Crystal  Space group  Case  Method  Remark  Calculated E_gap [eV]  measured
In5B2N7  R3m  -  PBEsol  doubtful: the gap is so narrow that the bands may be crossed or inverted  0.12  -
Li2MgMnPd4  R-3m  -3.6% biaxial strain in the (0001) plane  SCAN  -  0.00  -
4H-gallium selenide  -  +1.5% biaxial strain in the (0001) plane  PBE+D3  -  0.45  GaSe (P63mc): band gap = 2.3 eV (film, 3 layers, 77 K, scanning tunnelling spectroscopy)
Pt3ZnO6  Cmmm  -  rSCAN  -  0.49  -
strontium stannate  Pm-3m  at 10 GPa  PBEsol  -  2.05  SrSnO3 (Pnma) at ambient pressure: band gap = 3.93 eV
GaAl2N3  P3m1  -  r2SCAN  -  3.55  GaAl2N3 (alloy, P63mc): band gap = 4.87 eV (film, optical transmittance and reflectance)
AgO2  Cmcm  -  LDA  -  0.00  -
Co2TiRuSi8  Pmm2  on the lattice of Co2NiRuSi8  AM05  -  0.00  -
bismuth oxide iodide  -  ultrathin sheet, +2% uniaxial strain along a shortest lattice vector  PBE  -  1.56  -
WMo3Se2Te6  Imm2  -  HSE06  -  1.06  -
antimony sulfide  -  ultrathin sheet  PBEsol  -  1.20  -
PbHfO2S  Pmm2  -  HSE06@PBE  -  1.99  -
w-BN  P63mc  -1.5% biaxial strain in the (0001) plane  PBE0@PBE  -  7.08  unstrained BN (hexagonal, P63/mmc): band gap = 6.5 eV (approximate value)
Ta2VC2  R-3m  -  WC  -  0.00  -
β-Y2Si2O7  C2/m  -  PBE  -  5.01  -
ZnPbO2  P4mm  at 3 GPa  PBE+U  -  1.80  -